Computed values

[HSE06] rutile-type ZrO₂ [P4₂/mnm, #136]: computed band gap = 5.25 eV [experiment: ZrO2 (phase not stated): band gap 5.6 eV (nominal reported gap)]
[HSE06] half-Heusler ZrRhBi: computed band gap = 1.34 eV
[r2SCAN+U] lanthanum yttrium chromium oxide (La₂YCrO₆) [P2₁/c, #14]: computed band gap = 3.38 eV
[HSE06] Ga₄B₉N₉S₄ [P3m1, #156]: computed band gap = 2.56 eV
[r2SCAN+rVV10] La₄O₄Se₃ [P1̄, #2]: computed band gap = 1.31 eV [experiment: La4O4Se3 (Amm2): band gap 1.89 eV (diffuse reflectance)]
[HSE06] TlMgPS₄ [C2/m, #12]: computed band gap = 2.05 eV
[PBE] Lu-Ir compound LuIr₂ [Fd3̄m, #227]: computed band gap = 0.00 eV [experiment: band gap 0 eV (C15, a metal, no gap)]
[HSE06] delafossite LaCuO2 [R-3m]: computed band gap = 3.91 eV
[HSEsol] BeGaBS₄ [I222, #23]: computed band gap = 3.21 eV
[r2SCAN] tantalum oxide (TaO) [Pm3̄m, #221]: computed band gap = 0.00 eV
[HSE06] cesium silver palladium bromide (CsAgPdBr₆) [F4̄3m, #216]: computed band gap = 0.00 eV
[HSE06] LaSnSbO₆ [P312, #149]: computed band gap = 5.04 eV
[HSE06] In2Se2S [R3m]: computed band gap = 1.60 eV
[HSEsol] Sr₃SbBr₃ [I4₁32, #214]: computed band gap = 2.15 eV
[GW (G₀W₀@r2SCAN)] NaPS₃ [C222₁, #20]: computed band gap = 4.53 eV
[HSEsol] potassium lanthanum sulfide (KLaS₂) [R3̄m, #166]: computed band gap = 3.39 eV [experiment: KLaS2 (R-3m): band gap 3.82 eV (doped, band edge in photoluminescence excitation)]